compound & space group & system & theory & remark & result & measured \\
\hline
Ru2PAs(010) surface & Pmc2_1, No. 26 & 13.0 Å slab & GGA-PBE & - & mean distance to the closest neighbouring atom 2.296 Å; slab thickness between the outermost nuclei 11.69 Å; smallest interatomic separation 2.197 Å & - \\
CdHg2Te3(11-20) surface & P3m1, No. 156 & 9.2 Å slab & DFT-LDA & doubtful: it includes the strain energy of another functional's geometry & surface energy γ 0.34 J m-2 & - \\
Ga6P3Sb2As(100) surface & C2, No. 5 & 6.1 Å slab & r²SCAN & - & mean distance to the closest neighbouring atom 2.404 Å; slab thickness between the outermost nuclei 5.042 Å; smallest interatomic separation 2.325 Å & - \\
LiRh2Si2 & P4/mbm, No. 127 & - & r²SCAN & - & a 6.989 Å; cell parameter along the c axis 2.738 Å & a = 6.981, c = 2.746 Å (X-ray diffraction) \\
Hf4CN(010) surface & Cmmm, No. 65 & 15.2 Å slab & DFT-LDA & - & near-Fermi-level density of states (DOS, window half-width ≈ 0.2 eV) 0.643 states/eV per atom & - \\
MoS2 & - & ultrathin sheet, biaxially strained in-plane by +1.5% & HSE06@PBE & - & EA 3.90 eV & - \\
Ta2VC3(10-10) surface & P-3m1, No. 164 & 10.8 Å slab & GGA-PBE & - & work function 4.18 eV & - \\
Sc2Ge2S5 & P-3m1, No. 164 & - & rVV10 & - & c44 13.86 GPa & - \\
Al6SbP2As3 & P31m, No. 157 & - & GGA-PBEsol & - & hole conductivity effective mass (directional harmonic mean) 0.321 m0; polycrystalline shear modulus in the Voigt-Reuss-Hill approximation 37.75 GPa; E_VRH 96.64 GPa; largest normal-mode wavenumber at the simulation cell's Brillouin-zone center 425.4 cm^-1; ΔE_mix vs. P3m1 Al2PAs and P3m1 Al2SbAs -6.071 meV atom⁻¹; Poisson's ratio (Voigt–Reuss–Hill average) 0.280 & - \\
wurtzite GaAs & P6_3mc, No. 186 & Sc_Ga, substituted fraction x = 1/24 & MACE-MPA-0 (machine-learned potential) & - & ΔE_sub -0.52 eV & - \\
GeSiO4(010) surface & Cmmm, No. 65 & 12.4 Å slab & GGA-PBE & - & ionization potential 7.79 eV & - \\
Si-II & - & V_Si^{0}, 32-atom cell, chemical potentials of the pure elements & PET-OMat-S (machine-learned potential) & - & formation energy 0.89 eV & Si (Fd-3m): vacancy formation energy = 3.6 eV (error 0.2 eV) \\
BiSbTe3 & P2/m & sheet, 2 layers & PBE+D3(BJ) & - & hole conductivity effective mass (directional harmonic mean) 0.198 m0 & - \\
rhombohedral WS2 & - & ultrathin sheet, 3-layer slab & DFT-LDA & doubtful & EA 4.17 eV & - \\
IrPtSi2(100) surface & Pmn2_1, No. 31 & 7.1 Å slab & r²SCAN & - & surface energy γ 2.06 J m-2 & - \\
RuTeSe & Pmn2_1, No. 31 & - & PET-MAD-S 1.6 (machine-learned potential) & - & formation energy per atom -0.45 eV per atom & - \\
FeNiTe2 & P-3m1 & (11-20) surface, 3.9 Å film & GGA-PBE & doubtful & work function 4.16 eV & - \\
GaAlO3 & R32, No. 155 & - & HSE03 & - & theoretical widest band gap in the vicinity of the Fermi level 5.641 eV; theoretical energy of the lowest unoccupied state relative to the highest occupied state 5.641 eV & GaAlO3 (alloy, R-3c): band gap = 6.45 eV (film, XPS energy-loss onset) \\
GaVC2 & P3m1, No. 156 & - & PET-OMAD-S (machine-learned potential) & - & formation energy per atom 0.42 eV per atom & - \\
Li2Pt3B(001) surface & P4_332, No. 212 & 10.1 Å slab & GGA-PBEsol & - & near-Fermi-level density of states (DOS, window half-width ≈ 0.2 eV) 0.268 states/eV per atom & - \\
Li2NbBiO6 & R-3, No. 148 & - & r²SCAN & - & volume per atom 11.2 Å³/atom & - \\
TiS2 & P-3m1, No. 164 & ultrathin sheet, layer count 1 & PBE+D3(BJ) & doubtful & work function 5.70 eV & - \\
SrMgScCd & P4mm, No. 99 & - & DFT-LDA & - & near-Fermi-level density of states (DOS, window half-width ≈ 0.2 eV) 0.966 states/eV per atom; Fermi velocity averaged over the Fermi surface 2.884 10⁵ m/s & - \\
Pb2MgSeTe2(110) surface & I4mm, No. 107 & 6.3 Å slab & HSE06@PBE & - & theoretical direct gap E_g,dir 2.064 eV & - \\
TiGeSi & C2/c & (001) surface, 6.5 Å film & WC & - & near-Fermi-level density of states (DOS, window half-width ≈ 0.2 eV) 0.956 states/eV per atom & - \\
ZrP2(010) surface & Pnma, No. 62 & 3.5 Å slab & GGA-PBEsol & - & mean distance to the closest neighbouring atom 2.330 Å; slab thickness between the outermost nuclei 2.067 Å; smallest interatomic separation 2.210 Å & - \\
RhAl3 & Pm-3m & - & LAK & - & near-Fermi-level density of states (DOS, window half-width ≈ 0.4 eV) 0.257 states/eV per atom & - \\
RuNi & R-3m, No. 166 & Ni_Ru^{0}, 32-atom host supercell, Ru-rich regime & GGA-PBEsol & - & formation energy -0.67 eV & - \\
FeB-type HfSi(100) surface & Pnma, No. 62 & 6.9 Å slab & rVV10 & doubtful: it includes the strain energy of another functional's geometry & surface energy γ 2.52 J m-2 & - \\
Co2Ni3Si10 & C2/m, No. 12 & Pt_Ni (site 2 of 2), substituted fraction x = 1/6 & DFT-LDA & - & near-Fermi-level density of states (DOS, window half-width ≈ 0.4 eV) 0.197 states/eV per atom & - \\
WSiC2 & R3m, No. 160 & Si_C^{0} (4-fold site), calculated in a cell of 28 atoms & r²SCAN & - & near-Fermi-level density of states (DOS, window half-width ≈ 0.4 eV) 0.412 states/eV per atom & - \\
PdSe2 & Pa-3 & I substituting for Se, 1 in 16 & r²SCAN & - & a 6.274 Å; average of the 4 shortest interatomic distances from the doping site 2.821 Å; volume change per atom 1.771 % & - \\